{"formula": "LiAlSn2O6", "sg": "P4/mmm", "xc": "rigid-ion Morse (force field)", "volume [Å³/atom]": 12.3}
{"formula": "monoclinic CuAu₂Co", "sg": "C2/m", "case": "+2% equibiaxial strain in (100)", "xc": "DFT (PBEsol)", "maximum first-shell Cu–neighbour separation r_max [Å]": 2.862, "strain perpendicular to the (100) plane [%]": -1.829}
{"formula": "monoclinic MoVTaO₈", "sg": "Cm", "case": "at 10 gigapascals", "xc": "r2SCAN meta-GGA", "electron band mass [m_0]": 1.12}
{"formula": "WTe₂ (tungsten ditelluride)", "case": "2D slab", "xc": "WC", "IP [eV]": 4.70}
{"formula": "cubic BiSi₃", "sg": "Im3̄m", "case": "+1% equibiaxial strain in (001)", "xc": "WC", "remark": "doubtful", "mean carrier speed at the Fermi energy [10⁵ m/s]": 8.901}
{"formula": "monoclinic Li₂HfO₃ (lithium hafnate)", "sg": "C2/m", "case": "+3% equibiaxial strain in (001)", "xc": "DFT-LDA", "remark": "without LO-TO splitting", "highest optical phonon frequency at Γ [1/cm]": 640}
{"formula": "orthorhombic BaCl₂ (barium chloride)", "sg": "Pnma", "case": "-3.6% equibiaxial strain in (001)", "xc": "PET-OMAD-S+D3(BJ) (machine-learned potential)", "volume [Å³/atom]": 26.2, "experiment": "unstrained BaCl2 (Pnma): volume 29.24 Å³/atom (diffraction)"}
{"formula": "BaPd2P2", "sg": "P4/mmm", "case": "on the lattice of BaPd2As2", "xc": "r2SCAN meta-GGA", "mean nearest-neighbour (NN) spacing [Å]": 2.628, "P-site bond length averaged over the 5 nearest neighbours [Å]": 2.444}
{"formula": "orthorhombic PbMn₂Sr₂", "sg": "Pbam", "xc": "DFT (PBE)", "total magnetic moment per atom [μB per atom]": 0.00}
{"formula": "zinc-blende BeS", "sg": "F-43m", "case": "+1.5% uniaxial strain along [001]", "xc": "DFT-LDA", "calculated Eg (direct) [eV]": 5.413}
{"formula": "monoclinic CuAl₂", "sg": "C2/m", "case": "-1% equibiaxial strain in (001)", "xc": "r2SCAN meta-GGA", "cell length a [Å]": 13.68, "lattice constant b [Å]": 2.744, "c-axis lattice parameter [Å]": 4.686, "crystallographic density Dx [g/cm3]": 4.645, "mean nearest-neighbour (NN) spacing [Å]": 2.584, "shortest Al–X distance (X in the first shell) [Å]": 2.569, "experiment": "unstrained CuAl2 (θ, tetragonal, I4/mcm): density 4.34 g/cm³"}
{"formula": "wurtzite BAs", "sg": "P63mc", "xc": "GFN1-xTB (tight binding)", "Voigt–Reuss–Hill shear modulus [GPa]": 132.5, "VRH Young's modulus [GPa]": 309.9, "C11 [GPa]": 349.6, "C12 [GPa]": 73.42, "C13 [GPa]": 38.11, "C33 [GPa]": 407.3, "experiment": "BAs (cubic, F-43m): Young's modulus 388 GPa (single crystal); BAs (zinc blende, F-43m): shear modulus 128 GPa (single crystal, from measured elastic constants)"}